{"compound": "As2P2S", "space_group": "Cmcm", "method": "DFT-r2SCAN", "cell volume per atom [Å³/atom]": 26.4}
{"compound": "PdTl3I", "space_group": "Pm-3m", "method": "r2SCAN+rVV10", "E_form [eV atom⁻¹]": -0.36}
{"compound": "HgCd2", "space_group": "I4/mmm", "method": "r2SCAN+rVV10", "bandwidth of hyperbolic dispersion [eV]": 0.00, "metric chroma (C*)": 4, "perceptual lightness L*": 91, "a* (+ red, − green)": -2, "b* component in CIE L*a*b* color space": -4, "minimum principal-axis plasma energy ħω_p,min [eV]": 7.81}
{"compound": "body-centered tetragonal BN", "method": "DFT-HSE06", "calculated lowest direct bandgap [eV]": 7.36, "experiment": "BN (hexagonal (h-BN), P63/mmc): smallest direct gap = 6.4 eV (film, 300 K, photocurrent spectroscopy)"}
{"compound": "CsGaSbBr7", "space_group": "Pnma", "method": "r2SCAN+rVV10", "crystal density [g/cm3]": 4.20, "energy relative to competing phases [meV/atom]": 9, "atomisation energy per atom [eV atom⁻¹]": 2.80}
{"compound": "AgZn2InSe4", "space_group": "I-42m", "method": "DFT-r2SCAN", "cell volume per atom [Å³/atom]": 25.3}
{"compound": "NbO2(ClO2)", "space_group": "P2_1", "method": "DFT-PBEsol", "magnetization M [μ_B/atom]": 0.00}
{"compound": "LaNbO4", "space_group": "I4_1/amd", "system": "temperature: 300", "method": "Boltzmann equation in PET-MAD, on a structure that the potential relaxed and DFT didn't", "wave-like tunneling fraction of κL at 300 K from the Boltzmann transport equation with a machine learning potential [%]": 6, "fraction of the scattering of heat-carrying phonons arising from four-phonon (4ph) processes at 300 K in a Boltzmann transport calculation with a machine learning interatomic potential (MLIP) [%]": 12, "thermal-conductivity-weighted median phonon mean free path at 300 K from the BTE with a machine-learning interatomic potential [nm]": 20.3}
{"compound": "TaMoSe4", "space_group": "P-6m2", "method": "optB86b-vdW", "magnetization M [μ_B/atom]": 0.00}
{"compound": "YAg2ScF12", "space_group": "P-1", "method": "DFT-r2SCAN", "E_form [eV atom⁻¹]": -2.73}
{"compound": "BaSrNp2N6", "space_group": "I222", "method": "HSE06 with spin-orbit coupling", "calculated VBM–CBM gap [eV]": 1.09}
{"compound": "Li2TbTl", "space_group": "Fm-3m", "system": "temperature: 300", "method": "scattering in proportion to the density of states in r2SCAN", "thermopower of the undoped material at 300 K with DOS-proportional scattering [uV/K]": 13}
{"compound": "LiCa2Al3", "space_group": "R-3m", "method": "DFT-r2SCAN", "crystal density [g/cm3]": 2.13, "energy relative to competing phases [meV/atom]": 6, "atomisation energy per atom [eV atom⁻¹]": 3.03, "total density of states (TDOS) at EF [per eV per atom]": 0.54}
{"compound": "LiMnAs", "space_group": "R-3m", "method": "DFT-r2SCAN", "magnetization M [μ_B/atom]": 0.00}
{"compound": "AgHg2SbI2", "space_group": "I-42d", "method": "DFT-r2SCAN", "largest principal effective mass of holes [m0]": 1.33, "energy separation between the highest and second-highest valence bands at the VBM k-point [eV]": 0.41, "smallest splitting between the lowest and next conduction bands near the conduction band minimum [eV]": 2.47, "minimum energy spacing between the highest and second-highest valence bands near the band edge [eV]": 0.34, "absolute CBM offset between spin channels [eV]": 0.00, "abs(Ev↑ − Ev↓) [eV]": 0.00}
{"compound": "RbTl3Br4", "space_group": "Pm-3m", "system": "gap: HSE06", "method": "the Bethe-Salpeter equation (on r2SCAN's bands, from HSE06's gap)", "E_opt (lowest bright exciton, band gap from HSE06) [eV]": 2.58}